Computed values

SG4 predicts that WPtCd (P4/nmm) (-3% biaxial strain in the (001) plane) has a density of states within about 0.2 eV of the Fermi level of 0.396 states/eV per atom, an energy relative to the unstrained cell of 40.31 meV/atom and a mean in-plane stress, positive in tension of -13.37 GPa.

r2SCAN meta-GGA gives NbTaAsSb (No. 7) a mean distance from the Sb site to its 6 nearest neighbours of 2.738 Å.

DFT (PBEsol) gives ZrHf2Mg (No. 99) (remark: without LO-TO splitting) a top optical phonon of 225 cm-1.

HSE06 hybrid DFT gives AgYOTe (No. 166) (remark: without LO-TO splitting) a top optical phonon of 509 cm-1.

HSE06 hybrid DFT gives ZnNbTiHf (No. 99) a density of states within about 0.2 eV of the Fermi level of 0.942 states/eV per atom and a mean Fermi velocity of 3.727 10⁵ m/s.

PET-OMAD-S (machine-learned potential) gives Cd2CaSb2 (No. 12) a bulk modulus of 44 GPa.

PET-OMat-S (machine-learned potential) predicts that Ga2InN2Sb (No. 44) has a highest zone-centre vibration of the computed cell of 657.6 cm⁻¹.

PET-OMAD-S (machine-learned potential) gives SnCSi3 (Cm) a shear modulus (Hill average) of 57.07 GPa, a Young's modulus (Hill average) of 143.6 GPa, a highest zone-centre vibration of the computed cell of 777.2 cm⁻¹, a Poisson's ratio (Hill average) of 0.258, a Vickers hardness (empirical estimate) of 8.618 GPa and a longitudinal speed of sound in a polycrystal of 6.586 km/s.

r2SCAN meta-GGA predicts that Zr2HfLuN (No. 123) has a density of 9.440 g/cm³, a mean distance to the nearest neighbour of 2.466 Å, a lattice constant a of 4.667 Å, a lattice constant c of 4.442 Å and a mean distance from the Lu site to its 12 nearest neighbours of 3.247 Å.

HSE06 hybrid DFT gives InSeH (No. 2) (on the lattice of AuSeH) a calculated band gap of 0.00 eV.

PET-OMat-S+D3(BJ) (machine-learned potential) predicts that Hg2BeTe3 (No. 36) has a lowest optical phonon at the zone centre (negative if imaginary) of 24.07 cm⁻¹, a mean lattice thermal conductivity at 300 K of 0.941 W/(m K) and a mean lattice thermal conductivity at 300 K with a single isotope of each element of 0.945 W/(m K).

PET-OMat-S (machine-learned potential) gives Al2CuTi3 (No. 10) a bulk modulus of 113 GPa.

PET-OMAD-S (machine-learned potential) gives Zn5S3Te2 (No. 160) a shear modulus (Hill average) of 27.01 GPa, a Young's modulus (Hill average) of 70.65 GPa, an elastic constant C11 of 101.9 GPa, an elastic constant C12 of 42.24 GPa, an elastic constant C13 of 36.49 GPa and an elastic constant C33 of 117.3 GPa.

DFT (PBEsol) gives Ca2CdTe3 (P-3m1) a bulk modulus of 45 GPa.

DFT-LDA gives Al2CS (No. 122) (remark: doubtful) a hole mass (harmonic mean over directions) of 0.497 m_e.

HSEsol predicts that AlAuZr (No. 186) (on the lattice of ZrAuGa) has a density of states within about 0.2 eV of the Fermi level of 0.206 states/eV per atom.

OFR2 predicts that Rh4RuFeTi6 (No. 139) has a density of states within about 0.4 eV of the Fermi level of 0.909 states/eV per atom.

MS2 predicts that Al5Ti3 (No. 65) has a volume of 15.8 Å³/atom.

r2SCAN meta-GGA predicts that Ti2O (No. 58) has an electron-phonon coupling constant λ of 0.186 and an electrons' mean free path at 300 K of 9.468 nm.

DFT (PBEsol) gives CaAl2C2 (P-3m1) a lowest optical phonon at the zone centre (negative if imaginary) of 201.3 cm⁻¹, a mean electronic relative permittivity of 9.104 and a long-wavelength refractive index (mean over directions) of 3.017.

vdW-DF-C09 gives WZr3 (No. 71) a volume of 20.3 Å³/atom.

evGW0@r²SCAN predicts that BaCN2 (No. 166) (+0.5% biaxial strain in the (0001) plane) has a calculated smallest direct gap of 5.776 eV.

DFT-LDA gives PtZrHfSe6 (No. 156) (+1% biaxial strain in the (0001) plane) a volume of 22.5 Å³/atom.

DFT (PBEsol) gives GaCuLa (No. 44) a volume of 20.4 Å³/atom.

DFT (PBEsol) predicts that W3RuN4 (P3m1) has a density of states within about 0.2 eV of the Fermi level of 0.627 states/eV per atom.

Experimentally, TiO2 (I41/amd) has a volume of 11.35 Å³/atom (298 K, diffraction). r2SCAN meta-GGA gives anatase TiO2 (No. 141) a volume of 11.4 Å³/atom.

r2SCAN meta-GGA predicts that In2Ir3CoZr2 (No. 21) (+1% biaxial strain in the (010) plane) has a volume of 16.8 Å³/atom.

r²SCAN+D4 predicts that H2AlBr5 (No. 1) has a calculated smallest direct gap of 4.919 eV.

DFT (PBEsol) gives In3Sc2YTe6 (No. 12) a lowest optical phonon at the zone centre (negative if imaginary) of 48.35 cm⁻¹.

r2SCAN meta-GGA gives Ga2In4P3As3 (No. 25) an energy of formation of -0.39 eV/atom.

r2SCAN meta-GGA predicts that ScLiK2I6 (No. 87) (remark: doubtful) has a mean electron mass of 2.14 m_e.

r2SCAN meta-GGA gives SnCa2O4 (No. 55) (at 3 GPa) a longest distance from Ca to its first shell of neighbours of 2.750 Å and a change in volume of -2.148 %.